According to r2SCAN, ordered Hf₀.₂₅Ti₀.₇₅N [Cmmm] (shear strain of +1.5% between the [100] and [010] directions) has a density of electronic states g(E) within roughly 0.2 eV on either side of the Fermi level of 0.407 states/eV per atom, an energy relative to the unstrained structure of 1.183 meV atom⁻¹ and a shearing stress (τ) of 2.472 GPa. At the LDA level, C₃MoSi₂ [Imm2] shows a density of electronic states g(E) within roughly 0.2 eV on either side of the Fermi level of 0.473 states/eV per atom. At the PBEsol level, Ge₂LaMg₂ [P3̄m1] shows a density of electronic states g(E) within roughly 0.2 eV on either side of the Fermi level of 0.541 states/eV per atom, a Drude plasma energy ħω_p averaged over directions of 4.260 eV, an unscreened plasma energy in the basal plane of 4.253 eV, an unscreened plasma frequency along c of 4.273 eV, an orientationally averaged ρλ figure of merit of 15.53 10⁻¹⁶ Ω m² and a basal-plane ρλ of 15.36 10⁻¹⁶ Ω m². At the SCAN level, NiSi (nickel monosilicide) [Pmmn] (under biaxial strain of +3.6% in the (010) plane) shows a density of electronic states g(E) within roughly 0.2 eV on either side of the Fermi level of 0.276 states/eV per atom and an avg. Fermi velocity vF of 6.139 10⁵ m/s. In the lab, unstrained Co (P63/mmc) shows an ordered moment of 1.71 μB (powder, for Co). At the PBEsol level, hcp cobalt (under biaxial strain of +3.6% in the (0001) plane) shows a density of electronic states g(E) within roughly 0.2 eV on either side of the Fermi level of 0.882 states/eV per atom, a spin polarization near EF of -62.81 %, a largest atomic spin magnetic moment of 1.618 Bohr magnetons, an energy relative to the unstrained structure of 37.91 meV atom⁻¹ and a direction-averaged in-plane stress σip (positive for tension) of 15.30 GPa. At the revPBE level, LuAlSn [Imma] shows a density of electronic states g(E) within roughly 0.2 eV on either side of the Fermi level of 0.426 states/eV per atom. According to LDA, TiTa2Nb2Ru5 [P4/mmm] has a density of electronic states g(E) within roughly 0.2 eV on either side of the Fermi level of 0.902 states/eV per atom. At the PBEsol level, NbRu₂Ti [P4/mmm] shows a density of electronic states g(E) within roughly 0.2 eV on either side of the Fermi level of 0.753 states/eV per atom, an avg. Fermi velocity vF of 3.537 10⁵ m/s, an arithmetic mean of the Voigt and Reuss shear moduli of 91.72 GPa, a VRH-averaged elastic modulus E of 244.7 GPa, a C11 of 383.9 GPa and a C12 of 158.9 GPa. At the PBEsol level, S₂Se₂SnW [P6̄m2] (at the lattice parameters of WVS₂Se₂) shows a density of electronic states g(E) within roughly 0.2 eV on either side of the Fermi level of 0.151 states/eV per atom. According to PW91, a two-dimensional crystal of Hf₃Se₈Ta has a density of electronic states g(E) within roughly 0.2 eV on either side of the Fermi level of 0.337 states/eV per atom. At the r2SCAN+rVV10 level, Ni₃PtSi₄ [Pm] (shear strain of +6.75% between the [100] and [010] directions) shows a density of electronic states g(E) within roughly 0.2 eV on either side of the Fermi level of 0.288 states/eV per atom. At the PBEsol level, TaTiRu3Co3 [P4mm] shows a density of electronic states g(E) within roughly 0.2 eV on either side of the Fermi level of 1.172 states/eV per atom. Measurements on Fe2AlB2 (Cmmm) find an ordered moment of 1.19 μB (powder, for Fe, 2 K, saturation magnetization per Fe atom). According to r2SCAN, Fe2AlB2 [Cmmm] has a density of electronic states g(E) within roughly 0.2 eV on either side of the Fermi level of 0.144 states/eV per atom, a spin polarization near EF of 64.79 % and a largest atomic spin magnetic moment of 1.613 Bohr magnetons. According to PBE+D3(BJ), PdSeTe [P3m1] (+2% (112̄0) biaxial strain, out-of-plane dimension fixed) has a density of electronic states g(E) within roughly 0.2 eV on either side of the Fermi level of 0.489 states/eV per atom, an energy relative to the unstrained structure of 7.387 meV atom⁻¹ and a direction-averaged in-plane stress σip (positive for tension) of 2.887 GPa. According to LDA, AsBrGa₂ [P6̄m2] has a density of electronic states g(E) within roughly 0.2 eV on either side of the Fermi level of 0.137 states/eV per atom. At the PBE level, CEuSeZn₂ [P3m1] (remark: doubtful) shows a density of electronic states g(E) within roughly 0.2 eV on either side of the Fermi level of 0.325 states/eV per atom and a spin polarization near EF of 96.78 %. According to rev-vdW-DF2, AuBiTe₂ [P3m1] has a density of electronic states g(E) within roughly 0.2 eV on either side of the Fermi level of 0.282 states/eV per atom and an avg. Fermi velocity vF of 4.225 10⁵ m/s. At the PBEsol level, NbO₆Sr₂Ti [P4/mmm] (under biaxial strain of +1.5% in the (001) plane) shows a density of electronic states g(E) within roughly 0.2 eV on either side of the Fermi level of 0.199 states/eV per atom, an energy relative to the unstrained structure of 6.487 meV atom⁻¹ and a direction-averaged in-plane stress σip (positive for tension) of 5.740 GPa. According to PBE, AgInTe₂ (silver indium telluride) [R3m] has a density of electronic states g(E) within roughly 0.2 eV on either side of the Fermi level of 0.473 states/eV per atom and an avg. Fermi velocity vF of 6.143 10⁵ m/s. At the PBEsol level, Bi₂FeO₆Ru [R3] (under biaxial strain of -3.6% in the (0001) plane) shows a density of electronic states g(E) within roughly 0.2 eV on either side of the Fermi level of 0.639 states/eV per atom, a spin polarization near EF of 32.44 %, a largest atomic spin magnetic moment of 3.588 Bohr magnetons, an energy relative to the unstrained structure of 21.81 meV atom⁻¹ and a direction-averaged in-plane stress σip (positive for tension) of -7.632 GPa. According to WC, SbTe₄ [P4/mcc] (at the lattice parameters of NbTe₄) (remark: doubtful) has a density of electronic states g(E) within roughly 0.2 eV on either side of the Fermi level of 0.693 states/eV per atom. At the LDA level, alpha-molybdenum monoboride (ε_[110] = +2%, uniaxial) shows a density of electronic states g(E) within roughly 0.2 eV on either side of the Fermi level of 0.343 states/eV per atom. At the PBE level, TiW [Pm3̄m] (ε_[111] = +2.4%, uniaxial) shows a density of electronic states g(E) within roughly 0.2 eV on either side of the Fermi level of 1.704 states/eV per atom, an avg. Fermi velocity vF of 4.343 10⁵ m/s, an energy relative to the unstrained structure of 4.381 meV atom⁻¹ and a uniaxial normal stress (compression negative) of 3.667 GPa. According to PBE, ordered Ga₀.₅In₀.₅Sb [P3m1] (under biaxial strain of -2% in the (0001) plane) has a density of electronic states g(E) within roughly 0.2 eV on either side of the Fermi level of 0.022 states/eV per atom.